## PtSeTe (P3m1, trigonal), at 2 GPa
optB88-vdW results
volume: 23 Å³/atom

## LaLuO3 (Pnma), +1% uniaxial strain along [001]
DFT-PBEsol results
volume: 14 Å³/atom

## Al3V3N8 (R-3m, rhombohedral), -3% biaxial strain in the (0001) plane
DFT-PBE results
volume: 9 Å³/atom

## LaScO3 (P3m1)
DFT-PBE results
volume: 14 Å³/atom
measured: LaScO3 (Pnma): volume 13.31 Å³/atom (diffraction)

## Cd6SeS2Te3 (P31m)
DFT-PBE results
volume: 31 Å³/atom

## RhO2 (P42/mnm)
DFT-PBEsol results
volume: 10 Å³/atom

## stannite copper magnesium tin selenide
PET-OMAD-S+D3(BJ) (machine-learned potential) results
volume: 23 Å³/atom

## Ti2NbMoAl12 (Pmmm), -1% biaxial strain in the (100) plane
PET-OMAD-S (machine-learned potential) results
volume: 15 Å³/atom

## HfPtS4 (P2/m), +2% biaxial strain in the (100) plane
vdW-DF-C09 results
volume: 20 Å³/atom

## ZnAl (R-3m), +1% biaxial strain in the (0001) plane
DFT (LDA) results
volume: 15 Å³/atom

## Y3NbO7 (Cmmm, orthorhombic)
DFT-r2SCAN results
volume: 13 Å³/atom

## L12 Cu3Al (Pm-3m, cubic)
DFT-PBEsol results
volume: 12 Å³/atom

## sodium lanthanum titanate (Fm-3m, cubic)
DFT-PBEsol results
volume: 11 Å³/atom

## Sb2SSeTe (R3m), +0.75% biaxial strain in the (0001) plane
PBE+D3 results
volume: 28 Å³/atom

## TiWSi4 (F222, orthorhombic)
DFT-PBEsol results
volume: 14 Å³/atom

## HgZnTe2 (P3m1), +1% uniaxial strain along [0001]
PET-OMat-S (machine-learned potential) results
volume: 33 Å³/atom

## ZrV4N5 (Immm, orthorhombic), -1.2% uniaxial strain along [100]
DFT-r2SCAN results
volume: 9 Å³/atom

## ScGaN2 (R-3m, rhombohedral)
DFT-PBEsol results
volume: 10 Å³/atom

## Ca4SnBi (P4mm, tetragonal)
PET-MAD-S 1.6 (machine-learned potential) results
volume: 33 Å³/atom

## CoMgTi4O8 (F-43m)
PET-OMat-S (machine-learned potential) results
volume: 11 Å³/atom

## wurtzite gallium phosphide
DFT-PBEsol results
volume: 20 Å³/atom
measured: GaP (F-43m): volume 20.24 Å³/atom (diffraction)

## inverse perovskite Ba3PbO (Pm-3m, cubic)
DFT-PBE results
volume: 35 Å³/atom
measured: volume 32.54 Å³/atom (diffraction)

## anatase-type zirconium dioxide
DFT-PBEsol results
volume: 14 Å³/atom
measured: ZrO2 (P21/c): volume 11.72 Å³/atom (diffraction)

## tetragonal Ruddlesden-Popper Sr3Hf2O7
SevenNet-l3i5 (machine-learned potential) results
volume: 15 Å³/atom